r²SCAN+rVV10 predicts that Ca₃UAs₄ (space group I4/mmm, no. 139) has a magnetic moment of 0.00 μB/atom. r²SCAN+rVV10 predicts that triclinic IrTe2 (space group P-1) (no spin) has a cell volume per atom of 24.4 Å^3/atom. In experiments on IrTe2 (C2), the volume is 23.77 Å³/atom (100 K, diffraction). DFT (PBEsol) predicts that KLi₂Pd₃ (space group P6/mmm, no. 191) has a room-temperature resistivity of 6.8 μΩ·cm. DFT (PBEsol) predicts that KMo₃S₃ (space group P6₃/m, no. 176) has a cell volume per atom of 20.8 Å^3/atom. r²SCAN+rVV10 predicts that calcium metavanadate (space group C2/m, no. 12) has a static εr of 11.8. Experimentally, it has a static permittivity of 10.2 (ceramic, microwave frequency). r²SCAN, for the best-conducting or the mean polarisation predicts that AgIrO3 (space group Cmcm) has a lowest plasmon energy (best-conducting or mean polarization) of 8.81 eV. r²SCAN+rVV10 predicts that Zr2PCl2 (space group R-3m) (wavelength: 633, thickness: 10) has a CIE b* of 1, a CIE 1976 a,b chroma of 5, a solar absorption efficiency of a flat surface of 48 %, a visible light transmittance of a film 10 nm thick of 47 %, a width of the hyperbolic energy window of 1.37 eV and a reflectance contrast between polarisations at 633 nm of 8 points. r²SCAN+rVV10 gives NbWO₂Cl₄ (space group P1̄, no. 2) an enthalpy of formation of -1.84 eV/atom.